zinc-blende gallium antimonide (F4̄3m) (+1.2% [001]/[110] shear strain) was studied in DFT-r2SCAN (remark: without LO-TO splitting), where its highest zone-center phonon equals 225 cm⁻¹. In experiments on unstrained GaSb (zinc blende, F-43m), the highest zone-centre phonon is 225.6 cm⁻¹ (Raman scattering).
Within DFT-PBEsol, VAgGa (P4/nmm) is found to have a phonon-limited resistivity at 300 K of 17 μΩ cm.